Compound, Space group, Method, Longitudinal speed of sound in a polycrystal [km/s], Transverse speed of sound in a polycrystal [km/s], Elastic Debye temperature [K], measured
In4SbP3, P-43m, MACE-MPA-0 (machine-learned potential), 4.301, 2.189, 238.1, -
Li4Ba2AsP3, Amm2, r2SCAN, 5.112, 3.261, 388.4, -
ordered YTa₀.₅Nb₀.₅N₂O, Pm, HSE12+SOC, 6.405, 3.283, 467.1, -
AgZn, Fd3̄m, SevenNet-0 (machine-learned potential), 3.388, 1.163, 154.5, "AgZn (Pm-3m): Debye temperature = 217.1 K (polycrystal, calorimetric, adiabatic calorimetry)"
Al₃AgNiCo, I4/mmm, PBEsol, 5.873, 2.994, 425.2, -
Mg₆GeO₈, Fm3̄m, MACE-MPA-0 (machine-learned potential), 8.285, 5.020, 761.7, -
rock-salt titanium nitride, Fm3̄m, GFN1-xTB (tight binding), 8.131, 4.256, 676.8, "longitudinal speed of sound = 9.4 km/s (Brillouin scattering), transverse speed of sound = 5.72 km/s (Brillouin scattering), Debye temperature = 636 K (B1, calorimetric, computed per mole of metal atoms only, low-temperature specific heat)"
ordered Ga₂Si₀.₅Ge₀.₅Te, I4̄, PBEsol, 4.351, 2.464, 274.9, -